DFT results

crystal & space group & case & functional & remark & result & measured \\
\hline
Cr2F7K & Cmmm & on the lattice of KTi2F7 & MGGAC & - & largest spin moment on one atom 2.840 μB & - \\
Zn$_{2}$RbCl$_{5}$ & C2 & - & PBEsol & without LO-TO splitting & highest zone-center phonon 344 cm-1 & - \\
Sn3SeTe2 & P-3m1 & on the lattice of Ge3SeTe2 & BLYP & - & computed band gap 0.00 eV & - \\
PtNi$_{2}$Co$_{2}$Fe & Amm2 & Amm2 chemical order, 57% hetero-pairs & PET-OMat-S (machine-learned potential) & - & volume 11.9 Å³/atom & - \\
Al$_{4}$Co$_{2}$RhRu & I4/mmm & (001) in-plane biaxial strain of +1.5%, no out-of-plane cell relaxation & r²SCAN & - & mean distance to the nearest neighbour 2.531 Å; shortest distance from Ru to its first shell of neighbours 2.567 Å; longest distance from Ru to its first shell of neighbours 2.567 Å & - \\
Pd$_{6}$Ba$_{2}$SiAs & R$\bar{3}$m & - & HSE06 & without LO-TO splitting & highest zone-center phonon 413 cm-1 & - \\
SnCdCu$_{2}$Te$_{4}$ & P1 & - & rev-vdW-DF2 & - & computed band gap 0.00 eV & - \\
CdAg$_{2}$SiSe$_{4}$ & Pmn2$_{1}$ & - & r²SCAN & - & electron effective mass 0.13 m_e & - \\
Li$_{4}$BaP$_{2}$ & Cmmm & - & LDA & - & density of states within about 0.2 eV of the Fermi level 0.226 states/eV per atom & - \\
orthorhombic ZnCu$_{2}$SiS$_{4}$ & - & +3% strain applied along the [010] axis & MACE-MPA-0 (machine-learned potential) & - & energy relative to the unstrained cell 4.205 meV/atom; uniaxial stress, positive in tension 2.430 GPa & - \\
ordered Hg$_{0.4}$Cd$_{0.6}$Se$_{0.6}$Te$_{0.4}$ & R3m & - & r²SCAN & - & formation energy -0.47 eV/atom & - \\
MnMg$_{2}$IBr$_{5}$ & Cm & antiferromagnetic order between adjacent (001) planes & PBEsol+SOC & - & magnetic moment 0.00 μB/atom & - \\
ordered Mg$_{0.5}$Cd$_{0.5}$CN$_{2}$ & R$\bar{3}$m & - & PBEsol & - & volume 12.0 Å³/atom & - \\
WMoO6 & - & sheet, -0.8% biaxial strain in its plane & r²SCAN & doubtful & electron affinity 7.05 eV & - \\
Ag$_{2}$TlCsBr$_{4}$ & I222 & - & PBEsol & - & lowest optical phonon at the zone centre (negative if imaginary) 21.63 cm⁻¹; mean electronic relative permittivity 4.162; long-wavelength refractive index (mean over directions) 2.040 & - \\
Pb$_{2}$Al$_{6}$Mn & P$\bar{6}$2m & - & HSE06 & doubtful & elastic constant C11 52.81 GPa; elastic constant C12 64.47 GPa; elastic constant C13 18.37 GPa; elastic constant C33 93.82 GPa; elastic constant C44 22.55 GPa & - \\
GaIn$_{5}$N$_{3}$Sb$_{3}$ & Pmm2 & - & SevenNet-l3i5 (machine-learned potential) & - & shear modulus (Hill average) 9.61 GPa; Young's modulus (Hill average) 27.22 GPa; Poisson's ratio (Hill average) 0.417; longitudinal speed of sound in a polycrystal 3.318 km/s; transverse speed of sound in a polycrystal 1.252 km/s; elastic Debye temperature 147.2 K & - \\
LiGeBiTe$_{3}$ & P3m1 & - & MACE-MPA-0 (machine-learned potential) & without LO-TO splitting & highest zone-center phonon 193 cm-1 & - \\
YbSb2O4I & No. 123 & - & MACE-MPA-0 (machine-learned potential) & - & shear modulus (Hill average) 18.26 GPa; Young's modulus (Hill average) 49.63 GPa; elastic constant C11 126.5 GPa; elastic constant C12 92.23 GPa; elastic constant C13 27.15 GPa; elastic constant C33 59.24 GPa & - \\
AlTlCs$_{2}$Cl$_{6}$ & Fm$\bar{3}$m & using the Cs$_{2}$TlRhCl$_{6}$ cell parameters & r²SCAN & - & shear modulus (Hill average) 10.15 GPa; Young's modulus (Hill average) 26.99 GPa; elastic constant C11 54.64 GPa; elastic constant C12 12.35 GPa; elastic constant C44 5.91 GPa & - \\
4H-SnS$_{2}$ & - & -1% strain applied along the [11$\bar{2}$0] axis & r2SCAN+D3(BJ) & - & computed band gap 1.59 eV & unstrained SnS2 (4-layer polytype, P63mc): band gap = 2.22 eV (optical absorption) \\
AgRu$_{4}$Ir & P3m1 & - & optB86b-vdW & - & volume 14.3 Å³/atom & - \\
Ru$_{8}$Si & I4/mmm & -2.4% strain applied along the [110] axis & r²SCAN & - & density of states within about 0.2 eV of the Fermi level 0.882 states/eV per atom; energy relative to the unstrained cell 7.756 meV/atom; uniaxial stress, positive in tension -7.641 GPa & - \\
NaC$_{9}$H$_{7}$O$_{7}$ & P$\bar{1}$ & -1.5% strain applied along the [001] axis & PBEsol & without LO-TO splitting & highest zone-center phonon 3356 cm-1 & - \\
Pb$_{4}$Pt$_{4}$PdNi$_{3}$ & I4mm & +3% biaxial strain parallel to (100) & PET-OMat-S (machine-learned potential) & - & energy relative to the unstrained cell 4.609 meV/atom; mean in-plane stress, positive in tension 1.178 GPa & - \\
Sc4CAs2 & I4/mmm & on the lattice of Sc4CSb2 & PBEsol & - & density of states within about 0.2 eV of the Fermi level 0.946 states/eV per atom; shear modulus (Hill average) 43.64 GPa; Young's modulus (Hill average) 101.6 GPa; elastic constant C11 147.8 GPa; elastic constant C12 1.23 GPa; elastic constant C13 15.21 GPa & - \\
rock-salt InN & Fm-3m & -0.8% biaxial strain in the (001) plane & GFN1-xTB (tight binding) & - & volume 14.2 Å³/atom & unstrained InN (P63mc): volume = 15.39 Å³/atom (diffraction) \\
ordered SrSe$_{0.25}$Te$_{0.75}$ & Cmmm & - & r²SCAN & - & hole mass (harmonic mean over directions) 0.405 m_e & - \\
Sc8BiSbTe6 & Fmm2 & +1% uniaxial strain along [010] & SevenNet-0 (machine-learned potential) & - & volume 26.0 Å³/atom & - \\
AlZnAgSe$_{3}$ & Cm & Cm chemical order, 71% hetero-pairs & GAM & - & computed band gap 0.82 eV & - \\
Ni$_{3}$CaSi$_{2}$ & P6/mmm & +1% biaxial strain parallel to (10$\bar{1}$0) & PBEsol & - & density of states within about 0.2 eV of the Fermi level 0.629 states/eV per atom; energy relative to the unstrained cell 2.351 meV/atom; mean in-plane stress, positive in tension 2.810 GPa & - \\
GaAlSSe$_{2}$ & Cm & Cm chemical order, 57% hetero-pairs & WC & doubtful: it includes the strain energy of another functional's geometry & energy relative to the Cc order -0.973 meV/atom & - \\